Formula; Symmetry; System; Theory; Calculated energy band gap [eV]; experiment
Br4 Cl2 In1 Li2 Rb1; P-1; -; HSE06; 4.41; -
ReAlB4; P6/mmm; -; rev-vdW-DF2; 0.00; -
PtAg3; Pm-3m; at 4 GPa; SCAN; 0.00; -
Hf1 K2 Se1 Sn1 Te3; Pm; -; mBEEF; 0.41; -
Cd1 Hf1 N2; R-3m; at the lattice parameters of MgHfN2; HSE06; 3.03; -
Cu1 Pt2 Y1; P4/mmm; at the lattice parameters of YPt2Pd; HISS; 0.00; -
ordered Sr0.25Ca0.75Sb2; Cm; -; vdW-DF-cx; 0.00; -
As1 Pt5 Si1; P4/mmm; at the lattice parameters of Ni5SiAs; HSE06; 0.00; -
In1 Sn2 Zr1; P4/mmm; -; HSE06; 0.00; -
Bi1 Br6 Na2 Rb1; R3; -; DD-PBE0; 5.56; -
ordered In0.25Ga0.75N; Amm2; (001) plane strained biaxially by +1%; DD-r2SCANH; 2.00; In0.25Ga0.75N (alloy, P63mc): band gap = 2.55 eV (film, 105 nm, 295 K, optical transmission)
Ag1 Au1 C6 Cu1 Na3; Cm; -; B3LYP; 2.71; -
Cu1 Pd2 Sn2; P-3m1; at the lattice parameters of Pd2AgSn2; PBEsol; 0.00; -
HfRuVN3; Imm2; -; HSE06; 0.00; -
Be2 Cu1 In1 S4; I-42m; -; evGW0@PBEsol; 2.77; -
ordered Hf0.5Ti1.5Zn; P-3m1; at the lattice parameters of HfTi3Al2; LDA; 0.00; -